First-principles data

MACE-MPA-0 (machine-learned potential) gives La₃Y₅ScGa₆ in F222, #22 a volume of 27.4 Å3/atom.

HSE06 predicts that Mn6CO2 in P-31m (at 10 GPa) (remark: doubtful) has a volume of 12.5 Å3/atom.

PBEsol predicts that Hf₃As₄ in C2/m, #12 has a volume of 21.3 Å3/atom.

r²SCAN predicts that AuSbAs in P2₁3, #198 (at 4 GPa) has a volume of 21.9 Å3/atom.

PBEsol predicts that TiCr₂ in Fd-3m, #227 (-2.4% uniaxial strain along [111]) has a volume of 12.9 Å3/atom. Measurements on unstrained TiCr2 (P63/mmc) find a volume of 14.05 Å³/atom (diffraction).

rVV10 predicts that niobium disulfide in R-3m, #166 has a volume of 20.4 Å3/atom.

PBEsol predicts that MnGe2 in C2/m has a volume of 14.0 Å3/atom.

r²SCAN gives RuTi₂O₆ in P312, #149 (+0.75% biaxial strain in the (0001) plane) a volume of 10.4 Å3/atom.

PBEsol predicts that zinc-blende tungsten carbide has a volume of 12.7 Å3/atom. Experimentally, WC (P-6m2) has a volume of 10.38 Å³/atom (300 K, diffraction).

r2SCAN+D3(BJ) predicts that phosphorus in R-3m, #166 (started as C2/m) has a volume of 17.8 Å3/atom. Measurements on P (Cmce) find a volume of 19.03 Å³/atom (293 K, diffraction).

PBEsol gives ordered Ba₀.₇₅Ca₀.₂₅TaIr in I4mm, #107 (+1.6% uniaxial strain along [100]) a volume of 25.6 Å3/atom.

HSE06 gives Pb₂MgSe₃ in Immm, #71 (+1% biaxial strain in the (001) plane) a volume of 26.8 Å3/atom.

GFN1-xTB (tight binding) predicts that NiAs-type aluminum phosphide (-0.75% biaxial strain in the (11-20) plane) has a volume of 17.4 Å3/atom.

PBEsol predicts that indium(I) sulfide in C2/m, #12 has a volume of 24.9 Å3/atom.

PBEsol gives HfZr2VN4 in Cm (-1.5% uniaxial strain along [100]) a volume of 10.8 Å3/atom.

LDA gives VNi₇ in Fm-3m, #225 (+3% biaxial strain in the (001) plane) (remark: doubtful) a volume of 10.4 Å3/atom.

PBEsol predicts that Co₄Pd₃Ni in Immm, #71 has a volume of 12.1 Å3/atom.

PBEsol predicts that ordered Ta₀.₅Nb₀.₅VO₃ in R3, #146 has a volume of 10.6 Å3/atom.

rVV10 predicts that C₂H₁₀N₂Te₅ in P2₁2₁2, #18 has a volume of 15.4 Å3/atom.

PBEsol predicts that MnCo7 in Fm-3m (-0.5% biaxial strain in the (110) plane) has a volume of 10.4 Å3/atom.

PET-OMat-S (machine-learned potential) gives Pb₅Si₄C₃ in Pm, #6 a volume of 24.1 Å3/atom.

HSE06 gives Sr₂Cu₂O₅ in Pbam, #55 a volume of 12.3 Å3/atom.

r²SCAN predicts that Zr₃AlC in Pm-3m, #221 (-0.5% biaxial strain in the (001) plane) has a volume of 18.3 Å3/atom.

HSE06 gives Nb₁₀Ge₇ in P-31m, #162 a volume of 16.5 Å3/atom.